Computed values

- PbFCl-type LaOCl, tellurium atom occupying a chlorine lattice site, substitution level 1/8: r2SCAN meta-GGA computed widest gap near the Fermi level 3.338 eV, computed gap between filled and empty levels 0.000 eV
- ceria (CeO2) (space group Fm-3m), Nd substituting for Ce, 1 in 8: PBEsol0 (remark: doubtful) computed widest gap near the Fermi level 3.490 eV; vs experiment: undoped CeO2 (fluorite, Fm-3m): band gap 3.25 eV (powder, diffuse reflectance)